Computed values

Pt2TiHfSe8 in C2 | r²SCAN+D3(BJ) | me* 0.43 m0
stannite SnCdAg2Se4, P_Se, 1 out of 20 | B1WC (remark: doubtful) | computed widest band gap in the vicinity of the Fermi level 0.720 eV | computed HOMO-LUMO gap 0.720 eV
Pt2Ti2GeSi in R3m, neutral Pt_Si (site 1 of 2), 48-atom supercell, referenced to the pure elements | DFT-r2SCAN | energy of formation 2.56 eV
Y4Zr3O12 in P-1 | revPBE0 | computed widest band gap in the vicinity of the Fermi level 6.640 eV | computed HOMO-LUMO gap 6.640 eV
W3Nb2Ta in P2/m | DFT-r2SCAN | a-axis length 2.788 Å | b 4.565 Å | lattice parameter c 7.914 Å | theoretical density 15.14 g/cm^3 | mean nearest-neighbor separation 2.788 Å | avg. distance from W to its 8 NNs 2.794 Å
SrCo2Ga2, (100) film, about 10 Å thick | BEEF-vdW | work function Φ 3.58 eV
MoTaS2Te2 in Pm, ultrathin sheet, 3-layer stack | DFT-HSE06 | computed Eg 0.00 eV
Sr4Au2N in I4/mmm | DFT-r2SCAN | DOS near EF (about ±0.4 eV) 0.456 states/eV per atom
Cu3NiLa3 in C2/m | PET-OMat-S (machine-learned potential) | formation enthalpy -0.23 eV atom⁻¹
PbFrF3 in R3c, Ga_Pb, 1 out of 6 | r²SCAN+rVV10 | net spin magnetization integrated over the cell 1 μ_B | largest local spin magnetic moment μ_spin 0.385 μ_B
t-lanthanum niobate, As_Nb, 25% As-doped | DFT-PBEsol | computed widest band gap in the vicinity of the Fermi level 4.173 eV | computed HOMO-LUMO gap 4.173 eV [measured: LaNbO4 (C2/c): optical gap 4.35 eV (from a fit that allows for excitons, at an unstated temperature, by diffuse reflectance, on a powder)]
In3Rh2Ir, (010)-cut slab, parent-cubic {110} orientation, with a thickness of about 13 Å | DFT-HSE06 | work function Φ 4.62 eV
YPtPdIn in F-43m, (110) surface, 11.8 Å film | r²SCAN+SOC | computed Eg 0.00 eV
Pd2Se3, neutral V_Pd in a sheet, Pd-rich limit, 20-atom supercell | DFT-r2SCAN | energy of formation 2.07 eV
(100)-oriented Mo2W4Nb surface in Fmm2, thickness t = 7.9 Å | DFT-HSE06 | computed Eg 0.00 eV
CdZn3S2Te2 in P3m1, (11-20) surface, 10.3 Å film | HISS+SOC | computed Eg 2.49 eV
CoRhTa2 in Pmmm | optB88-vdW | DOS near EF (about ±0.4 eV) 0.954 states/eV per atom
ZrLa2SrO6 in R3, neutral Sr_La (site 1 of 2), 70-atom simulation cell | r²SCAN+D3(BJ) | net spin magnetization integrated over the cell 1 μ_B | largest local spin magnetic moment μ_spin 0.086 μ_B
CuZnP2O7 in C2, neutral P vacancy, 33-atom cell | DFT-r2SCAN | average outward breathing displacement of the defect's nearest neighbours 0.012 Å | largest host-atom relaxation distance 0.722 Å
palmierite-type barium orthovanadate | vdW-DF2 | computed widest band gap in the vicinity of the Fermi level 3.883 eV | computed HOMO-LUMO gap 3.883 eV [measured: optical gap 4.0 eV (rhombohedral, fundamental absorption boundary, optical absorption)]
orthorhombic lanthanum tantalate, Hf_La, 1 out of 4 | MACE-MPA-0 (machine-learned potential) | substitutional energy 1.12 eV
PtNaKAs2 in Cmcm | DFT-r2SCAN | formation enthalpy -0.62 eV atom⁻¹
MnZr6S2 in P31m, neutral Ar_i, 27-atom simulation cell | DFT-HSE06 (remark: doubtful) | net spin magnetization integrated over the cell 5.472 μ_B
NbTiSc2Ge2 in P-4m2, Y_Sc, 1 out of 8 | vdW-DF3-opt1 (remark: doubtful: it includes the strain energy of another functional's geometry) | substitutional energy 0.19 eV